Formula; Space group; Theory; Remark; Result; measured
tetragonal HfTaNbSi3 (hafnium tantalum niobium silicide); I4mm; DFT-PBEsol; -; volume 17.2 Å³ per atom; -
tetragonal CaBe2Ge2 (calcium beryllium germanide); P4/nmm; DFT-PBE; -; volume 16.0 Å³ per atom; volume = 16.03 Å³/atom (diffraction)
SrMg2N2; P-3m1; DFT-PBE; -; "elastic constant C33 178.7 GPa; elastic constant C44 78.18 GPa"; -
orthorhombic AuTlH4 (gold thallium hydride); Cmmm; DFT-PBE; doubtful: it includes the strain energy of another functional's geometry; formation energy 0.33 eV per atom; -